DFT results

crystal  space group  case  theory  remark  result  experiment
ordered CdSe$_{0.4}$Te$_{0.6}$  I$\bar{4}$m2  pressurized to 3 GPa  bond-order (force field)  -  atomic volume 29 Å^3/atom  -
Co$_{2}$OS  P$\bar{6}$m2  pressurized to 2.5 GPa  PBEsol  -  lowest optical-branch frequency at the BZ center (negative for an imaginary mode) 158.4 cm⁻¹  -
Ga4Te2SeS  Cm  -  PBE+D3(BJ)  -  lowest optical-branch frequency at the BZ center (negative for an imaginary mode) 50.53 cm⁻¹  -
YSc$_{2}$InN$_{4}$  R$\bar{3}$m  -  HSE06  -  theoretical bandgap energy 1.7 eV  -
FeI$_{2}$  -  2D form, biaxially strained in plane by +1%  PBEsol  not the ground state  density of states within about 0.2 eV of the Fermi energy 1.046 states/eV per atom; electron spin polarization in an energy window around E$_{F}$ -99.18 %; largest atomic spin magnetic moment 3.283 μ_B; strain energy 1.056 meV atom⁻¹; mean in-plane stress (σ$_{xx}$ + σ$_{yy}$)/2 (negative in compression) 0.455 N/m  -
ordered Ta$_{0.5}$Nb$_{0.5}$Co$_{3}$  P4/mmm  pressurized to 4 GPa  PBE  -  atomic volume 12 Å^3/atom  -
Ga4B3P7  Cm  -  LDA  doubtful: it includes the strain energy of another functional's geometry  formation energy -0.2 eV/atom  -
WSSe  R3m  +1.5% (0001) biaxial strain, out-of-plane dimension fixed  SevenNet-l3i5+D3(BJ) (machine-learned potential)  -  lowest optical-branch frequency at the BZ center (negative for an imaginary mode) 160.4 cm⁻¹  -
Pb$_{3}$In$_{2}$O$_{5}$F$_{2}$  I4/mmm  -  r2SCAN  -  reciprocal of the direction-averaged inverse hole effective mass 0.774 m₀  -
Pb$_{3}$Si$_{5}$C$_{4}$  P3m1  -  PET-OMat-S (machine-learned potential)  without LO-TO splitting  maximum zone-center phonon frequency (no LO-TO splitting) 848 cm⁻¹  -
NbP  I4$_{1}$md  +1.5% (100) biaxial strain  PBE  without LO-TO splitting  maximum zone-center phonon frequency (no LO-TO splitting) 374 cm⁻¹  unstrained NbP (non-centrosymmetric body-centred tetragonal (NbAs type), I41md): highest zone-centre phonon 389.2 cm⁻¹ (single crystal, 300 K, polarized micro-Raman)
Ba$_{2}$PbSnO$_{6}$  P4/mmm  -  PBEsol  -  atomic volume 15 Å^3/atom  -
PtNi2  I4/mmm  +0.8% uniaxial strain along [110]  PBE  -  density of states within about 0.2 eV of the Fermi energy 1.566 states/eV per atom; Fermi-surface average of v$_{F}$ 2.839 10⁵ m/s; electron spin polarization in an energy window around E$_{F}$ -69.88 %; largest atomic spin magnetic moment 0.708 μ_B; strain energy 0.375 meV atom⁻¹; stress along the uniaxial loading direction (positive for tension) 1.387 GPa  -
TaVMoSi$_{6}$  P2  -1.2% (001) biaxial strain  PET-OMat-S (machine-learned potential)  -  strain energy 5.520 meV atom⁻¹; average in-plane stress (tensile positive) -5.456 GPa  -
Sc$_{2}$Bi$_{2}$Te$_{3}$  R$\bar{3}$m  -  LDA  -  formation energy -0.3 eV/atom  -
Mo$_{3}$CrN$_{4}$  P$\bar{6}$m2  +1.6% (0001) biaxial strain  r2SCAN+SOC  -  atomic volume 10 Å^3/atom  -
Si$_{3}$GeSn$_{2}$  Cm  -  r2SCAN  -  formation energy 0.1 eV/atom  -
In$_{4}$GeO$_{8}$  C2/m  -  PBE  -  m$_{e}$* 0.21 m₀  -
ordered W$_{0.5}$Mo$_{0.5}$O$_{3}$  P4mm  -  vdW-DF-cx  -  atomic volume 14 Å^3/atom  -
WP  I4$_{1}$md  -  PBE  -  atomic volume 15 Å^3/atom  WP (Pnma): volume 14.39 Å³/atom (diffraction)
InSe  Pnnm  in the unit cell of InS  PBEsol  -  lowest optical-branch frequency at the BZ center (negative for an imaginary mode) 30.43 cm⁻¹  -
WS$_{3}$  Pm$\bar{3}$m  -2.4% (111) biaxial strain  rev-vdW-DF2  without LO-TO splitting  maximum zone-center phonon frequency (no LO-TO splitting) 418 cm⁻¹  -
ScBO$_{3}$  R$\bar{3}$c  in the unit cell of AlBO$_{3}$  PBEsol+U  -  reciprocal of the direction-averaged inverse hole effective mass 1.276 m₀  -
Pb2ZrTiO6  P4/mmm  -  HSE06  -  theoretical bandgap energy 2.8 eV  -